DFT results

| crystal | symmetry | system | theory | remark | volume per atom [A^3/atom] | measured |
|---|---|---|---|---|---|---|
| Hf2ZrGa3 | Cmmm | - | OFR2 | - | 17.8 | - |
| Zr2TiCo6Sn3 | Immm | - | DFT (PBEsol) | - | 14.5 | - |
| HfIrCuIn | F-43m | - | AM05 | - | 16.3 | - |
| CuPt-type PdAg | - | - | DFT (PBEsol) | - | 15.6 | - |
| TaVIr2O8 | Immm | (001) plane strained biaxially by -1% | r2SCAN meta-GGA | - | 10.6 | - |
| Mg4AuCu | I422 | - | TM | - | 18.5 | - |
| Zr2Si | I4/mcm | - | DFT (PBEsol) | - | 18.9 | volume 19.29 Å³/atom (diffraction) |
| MnGaP2O8 | C2 | - | HSE06 hybrid DFT | - | 14.3 | - |
| ordered MoS0.25Se1.75 | P3m1 | - | r²SCAN+rVV10 | - | 20.3 | - |
| CdSnPAs | I212121 | (100) plane strained biaxially by +2% | DFT-LDA | - | 26.1 | - |
| Cs2MgPbSe3S | Cm | - | DFT (PBEsol) | - | 31.6 | - |
| Ta3W5 | Im-3m | - | vdW-DF2 | - | 17.8 | - |
| In4Co | I4/mmm | - | r2SCAN meta-GGA | - | 21.8 | - |
| Zn2N | Pnnm | - | HSEsol | - | 12.0 | - |
| P4Se3O4 | Amm2 | - | HSE03 | doubtful: it relaxed to a cell whose proportions differ from the given one's by over 8% | 23.0 | - |
| SrWF6 | P312 | - | BEEF-vdW | - | 17.8 | - |